Computed values

Formula	Space group	System	experiment	Method	Remark	Result
ordered Rb0.25K0.75I	Pm-3m, No. 221	-	-	PBEsol	-	cell volume per atom 44.7 Å3/atom
GaBP2	P-4m2, No. 115	at a pressure of 1.5 GPa	-	PBEsol	-	lattice parameter a 3.457 Å; c 5.114 Å; density 3.872 g/cm^3; average nearest-neighbor distance 2.094 Å; shortest center-to-vertex distance in the B coordination polyhedron 2.032 Å; maximum first-shell bond length around boron 2.032 Å
IrCuAl2	P4/mmm, No. 123	-	-	PBEsol	doubtful	electron-phonon coupling constant λ 0.618
B2 AuLu	Pm-3m, No. 221	-	volume = 21.35 Å³/atom (diffraction)	PBEsol	-	cell volume per atom 21.1 Å3/atom
MgCaO2	R-3m, No. 166	-	-	PET-OMAD-S (machine-learned potential)	-	second-order elastic constant C44 87.52 GPa; polycrystalline Poisson's ratio ν (Hill average) 0.232; polycrystalline longitudinal elastic wave velocity v_l 8.291 km/s; S-wave velocity of the polycrystalline material 4.897 km/s; θ_D from the mean sound velocity 717.8 K
L11 PtCu	-	-	-	PBEsol	-	lowest q = 0 optical phonon frequency ν_opt (minus sign if imaginary) 114.4 cm-1; phonon-induced electrical resistivity parallel to the basal plane at 300 K 2.718 μΩ cm; phonon-limited electrical resistivity ρ_c at 300 K 4.782 μΩ cm; electron-phonon coupling constant λ 0.144; electronic mean free path ℓ at 300 K 28.32 nm
BN	P-6m2, No. 187	atoms initially in the WC-type arrangement	-	rev-vdW-DF2	-	density of electronic states g(E) within roughly 0.2 eV on either side of the Fermi level 0.219 states/eV per atom; average Fermi velocity 8.645 10⁵ m/s; energy difference ΔE with respect to the zincblende phase 2537 meV atom⁻¹
cubic Mg2Sn	-	-	a = 6.765 Å (antifluorite, 298 K), density = 3.6 g/cm³ (300 K)	PBEsol	-	lattice parameter a 6.742 Å; density 3.627 g/cm^3; average nearest-neighbor distance 2.919 Å; shortest center-to-vertex distance in the Mg coordination polyhedron 2.919 Å; maximum first-shell bond length around magnesium 2.919 Å